Computed values

Q: What does PBEsol give for InGaAl2O6 (R3) (-1.5% biaxial strain in the (0001) plane)?
A: The (0001) out-of-plane strain is 1.058 %.

Task: estimate the RPBE result for Sb2Ti2O7 (Fd-3m) (on the lattice of Sb2Sn2O7).
Answer: conduction-band effective mass 0.74 m0

Task: estimate the r²SCAN result for anatase IrO2 (I41/amd).
Answer: polycrystalline transverse sound velocity 2.817 km s⁻¹ and Debye temperature from elastic constants 410.3 K

Task: estimate the SevenNet-l3i5+D3(BJ) (machine-learned potential) result for sinoite (Si<sub>2</sub>N<sub>2</sub>O) (biaxially strained by +3% in the (001) plane).
Answer: mean atomic volume 12.5 Å³ per atom
In experiments on unstrained Si2N2O (Cmc21), the volume is 11.81 Å³/atom (diffraction).

Q: What does r²SCAN give for W<sub>2</sub>PtSi<sub>3</sub> (Cm)?
A: The mean atomic volume is 14.3 Å³ per atom.

Q: What does PBE give for LiCaCu<sub>4</sub> (Cmmm) (biaxially strained by +1% in the (100) plane)?
A: The electronic DOS in a window of about ±0.2 eV centered on the Fermi energy is 0.395 states/eV per atom, the E<sub>strained</sub> − E<sub>unstrained</sub> is 0.792 meV/atom and the direction-averaged in-plane stress σ<sub>ip</sub> (positive for tension) is 0.819 GPa.

Q: What does PBE+D3(BJ) give for AgCu<sub>4</sub>Al<sub>5</sub> (C2/m) (uniaxially strained by +3.6% along [010], zero transverse strain)?
A: The electronic DOS in a window of about ±0.2 eV centered on the Fermi energy is 0.222 states/eV per atom, the E<sub>strained</sub> − E<sub>unstrained</sub> is 11.73 meV/atom and the tension-positive uniaxial stress is 6.981 GPa.

Task: estimate the PBE0 result for TiPtSi (F-43m).
Answer: theoretical bandgap 2.44 eV

Task: estimate the LDA result for 4H-SiC (relaxed from P63mc) (remark: doubtful: it includes the strain energy of another functional's geometry).
Answer: formation enthalpy -0.24 eV per atom
In the lab, SiC (P63mc) shows a formation enthalpy of -66.6 kJ/mol (4H).

Q: What does optB88-vdW give for Nb1 Te4 W1 (P-6m2) ((0001) in-plane biaxial strain of -1%)?
A: The electronic DOS in a window of about ±0.2 eV centered on the Fermi energy is 0.610 states/eV per atom.

Task: estimate the PET-MAD-S 1.6+D3(BJ) (machine-learned potential) result for Sr2HfTiO6 (P4/mmm) (at 6 GPa).
Answer: mean atomic volume 12.4 Å³ per atom

Q: What does PBE+D3 give for Au4NF (P-43m) (at 10 GPa)?
A: The theoretical bandgap is 0.00 eV.

Task: estimate the rev-vdW-DF2 result for MoVS<sub>4</sub> (P-6m2).
Answer: formation enthalpy -1.04 eV per atom

Q: What does HSE06@PBE give for Y<sub>2</sub>Si<sub>2</sub>O<sub>7</sub> (P2<sub>1</sub>/m) (-2% axial strain in the [100] direction)?
A: The theoretical minimum direct energy gap is 7.220 eV.

Q: What does r²SCAN give for SiGe (C2/c) (at 1 GPa) (remark: doubtful)?
A: The conduction-band effective mass is 0.26 m0.

Q: What does LDA+U give for MnGeS<sub>2</sub> (C2/m) (biaxially strained by -0.5% in the (001) plane)?
A: The maximum local spin moment is 4.379 μB.

Task: estimate the MACE-MPA-0 (machine-learned potential) result for Sn2Ge3Te5 (C2/m).
Answer: Voigt–Reuss–Hill shear modulus 25.49 GPa, Young's modulus (Voigt–Reuss–Hill average) 63.86 GPa, ν (Hill average) 0.253, longitudinal wave speed c<sub>L</sub> in a polycrystal 3.520 km s⁻¹, polycrystalline transverse sound velocity 2.025 km s⁻¹ and Debye temperature from elastic constants 217.4 K

Task: estimate the r2SCAN+rVV10 result for MoCrS<sub>4</sub> (P-6m2).
Answer: mean atomic volume 17.2 Å³ per atom

Task: estimate the PBEsol result for YScGaN<sub>3</sub> (P3m1).
Answer: conduction-band effective mass 0.36 m0

Q: What does PET-OMat-S+D3(BJ) (machine-learned potential) give for marcasite-type RuSb<sub>2</sub> (Pnnm) (biaxially strained by -1% in the (001) plane)?
A: The E<sub>strained</sub> − E<sub>unstrained</sub> is 4.805 meV/atom and the direction-averaged in-plane stress σ<sub>ip</sub> (positive for tension) is -3.759 GPa.

Q: What does PBEsol give for RuIrO<sub>4</sub> (P-42<sub>1</sub>m) (biaxially strained by -3% in the (110) plane)?
A: The electronic DOS in a window of about ±0.4 eV centered on the Fermi energy is 0.473 states/eV per atom, the E<sub>strained</sub> − E<sub>unstrained</sub> is 47.65 meV/atom and the direction-averaged in-plane stress σ<sub>ip</sub> (positive for tension) is -25.31 GPa.

Q: What does PBEsol give for Pb<sub>3</sub>HfTi<sub>2</sub>O<sub>9</sub> (Cmmm) (remark: doubtful)?
A: The harmonic average of the effective mass of holes over crystal directions is 0.451 m0.

Q: What does PBE give for Ti<sub>3</sub>TlC (Pm-3m)?
A: The electronic DOS in a window of about ±0.2 eV centered on the Fermi energy is 0.833 states/eV per atom.

Task: estimate the PBEsol result for C15 LuRh2 (Fd-3m).
Answer: electronic DOS in a window of about ±0.2 eV centered on the Fermi energy 0.583 states/eV per atom

Task: estimate the PBE result for TaNb3As2P2 (Cm) (-2.4% uniaxial strain along [010]).
Answer: maximum distance from As to its first-shell neighbors 2.651 Å and average lateral strain 0.830 %

Task: estimate the PET-MAD-S 1.6 (machine-learned potential) result for Ag2CdSiSe4 (I-4).
Answer: mean atomic volume 25.7 Å³ per atom

Q: What does r²SCAN give for CaMnNiO<sub>4</sub> (Pmmn)?
A: The net magnetization is 0.00 μ_B/atom.

Q: What does AM05 give for SnO<sub>2</sub> (P6<sub>2</sub>22)?
A: The mean atomic volume is 22.8 Å³ per atom.
In experiments on SnO2 (P42/mnm), the volume is 11.97 Å³/atom (diffraction).

Q: What does PBE+D3(BJ) give for Te-I?
A: The mean atomic volume is 31.8 Å³ per atom.
When Te (P3121) is measured, the volume is 33.77 Å³/atom (diffraction).

Q: What does PBE give for MgGeP<sub>2</sub> (I-42d)?
A: The mean atomic volume is 22.5 Å³ per atom.

Q: What does vdW-DF-cx give for MnSnTa<sub>2</sub>O<sub>8</sub> (C2/m) (ferromagnetic (001) planes stacked antiferromagnetically)?
A: The net magnetization is 0.00 μ_B/atom.

Task: estimate the GW (G0W0@PBE) result for GaAlO3 (R3m).
Answer: theoretical minimum direct energy gap 5.052 eV
When GaAlO3 (alloy, R-3c) is measured, the band gap is 6.45 eV (film, XPS energy-loss onset).